1. ferroelectric NaNO$_2$, [001], [100] shear strain component = +3%: GW (G₀W₀@PBE) computed bandgap 6.55 eV; vs expt.: unstrained NaNO2 (Imm2): optical gap 3.14 eV (293 K)
2. MgGe$_2$ZrO$_5$ in P3m1: PBE0@PBE computed bandgap 3.07 eV
3. ordered In$_{0.75}$Ga$_{0.25}$Se, ultrathin sheet: GLLB-SC computed bandgap 2.83 eV
4. ordered Sn$_{0.625}$Ge$_{0.375}$O in Cm, P = 1 GPa: rev-vdW-DF2 computed bandgap 1.33 eV
5. ordered Hf$_{0.25}$Ti$_{0.75}$Se$_2$ in P$\bar{4}$3m: DFT (PBE) (remark: doubtful: the gap is so narrow that the bands may be crossed or inverted) computed bandgap 0.09 eV
6. Mg2CdHgTe4 in Cm: HSE06@PBE computed bandgap 1.61 eV
7. Ru$_4$RhCo$_3$ in Pmm2, +2% biaxial strain in (001), no Poisson relaxation: DFT (PBEsol) computed bandgap 0.00 eV
8. Tl3AsS3 in R3m, +6.75% shear strain between [0001] and [11-20]: WC computed bandgap 0.62 eV
9. La$_2$SSe$_2$ in P$\bar{6}$m2, biaxially strained by -1% in the (10$\bar{1}$0) plane: GW (G₀W₀@PBE) computed bandgap 1.99 eV
10. ZnSiO$_3$ in Imm2: HSE06 hybrid DFT computed bandgap 4.52 eV
11. Ca$_2$BiNbO$_6$ in Amm2, lattice parameters set to Sr$_2$BiNbO$_6$ values: HSE06@PBE computed bandgap 4.39 eV
12. ordered Ba$_{0.5}$Sr$_{0.5}$VS$_3$ in P$\bar{6}$m2: HSE06 hybrid DFT computed bandgap 0.00 eV
13. Hf$_4$WC$_5$ in R$\bar{3}$m, uniaxial strain ε = +0.8% along [0001]: LDA (VWN) computed bandgap 0.00 eV
14. ordered Al$_{0.5}$In$_{0.5}$N in R$\bar{3}$m: DFT (PBE) computed bandgap 1.46 eV; vs expt.: Al0.5In0.5N (alloy, wurtzite, P63mc): optical gap 2.56 eV (film, sputtered on sapphire, degenerate n-type 10^20-10^21 cm-3, Burstein-Moss shifted)
15. ordered GaP$_{0.5}$As$_{0.5}$ in Cm, biaxially strained by -2% in the (100) plane: HSE06@PBE computed bandgap 1.70 eV; vs expt.: unstrained GaP0.5As0.5 (alloy, F-43m): band gap 2.0 eV (300 K)
16. ordered Ge$_{0.5}$Si$_{2.5}$N$_4$ in I$\bar{4}$: DFT-LDA computed bandgap 3.54 eV
17. β-GaN: WC computed bandgap 1.48 eV; vs expt.: band gap 3.3 eV (zincblende, 0 K)
18. CaLaScO$_4$ in I4mm: HSE06 hybrid DFT computed bandgap 3.96 eV
19. Sb in Im$\bar{3}$m: r2SCAN+D4 computed bandgap 0.00 eV; vs expt.: Sb (amorphous): band gap 0.1 eV
20. Hf$_2$TiSiO$_8$ in I$\bar{4}$m2, [110], [001] shear strain component = +1.2%: DFT (PBEsol) computed bandgap 3.76 eV
21. In$_2$Ag$_3$Bi$_2$ in C2/m: DFT (PBEsol) computed bandgap 0.00 eV
22. ordered Cd$_{0.5}$Hg$_{0.5}$Te in P3m1, uniaxial strain ε = +1% along [11$\bar{2}$0]: WC computed bandgap 0.00 eV
23. MgS in P6$_3$mc, uniaxial [1$\bar{1}$00] strain of -1.5%, laterally clamped: HSE06@PBE computed bandgap 4.45 eV
24. ordered Sc$_{0.5}$Al$_{0.5}$N in P4/mmm, biaxially strained by +2% in the (001) plane: rSCAN computed bandgap 1.22 eV